Sr2TiPbO6 in Fm-3m; PBEsol; K0: 153 GPa
α-manganese telluride in P6_3/mmc, hexagonal; PBE (remark: not the ground state); total magnetic moment per atom: 2.04 μ_B/atom
half-Heusler TiCoSb in F-43m, -2.4% uniaxial strain along [110]; PBEsol; lowest optical-branch frequency at the BZ center (negative for an imaginary mode): 235.3 cm⁻¹; mean high-frequency relative permittivity: 19.76; static refractive index n(0) averaged over directions: 4.446
4H-silicon, (11-20) in-plane biaxial strain of +1%; GFN1-xTB (tight binding); directional harmonic mean hole mass ⟨1/mh*⟩⁻¹: 0.405 mₑ; strain energy per atom: 2.296 meV atom⁻¹; mean biaxial stress (tension positive): 1.649 GPa; vs experimental value: unstrained Si (Fd-3m): hole mass = 0.537 m_e
Hf2 K1 La1 O6 in Pmm2, orthorhombic; PBEsol; formation energy from the elements: -3.37 eV/atom
MnP-type palladium monosilicide in Pnma, orthorhombic; PBEsol; volume per atom: 14.5 Å³/atom; vs experimental value: volume = 14.65 Å³/atom (diffraction)
Nd2Zn3Tl3 in Pmmm; PET-OMat-S (machine-learned potential); K0: 50 GPa
AuAsP2O7 in C2; PBEsol0; calculated E_gap: 4.43 eV
Al1 Ga4 In1 Sb6 in Cm, monoclinic; r²SCAN; formation energy from the elements: -0.22 eV/atom
NiSi2 in Fm-3m, +3% uniaxial strain along [001], other dimensions held; GFN1-xTB (tight binding); lowest optical-branch frequency at the BZ center (negative for an imaginary mode): 133.5 cm⁻¹
Cd1 Hg1 Se1 Te1 in Pmm2, orthorhombic, (001) in-plane biaxial strain of -3%; r²SCAN+rVV10; volume per atom: 31.3 Å³/atom
Bi1 Ge1 Sb1 Te4, two-dimensional crystal; HSE06@PBE (remark: doubtful); VBM depth below vacuum: 4.79 eV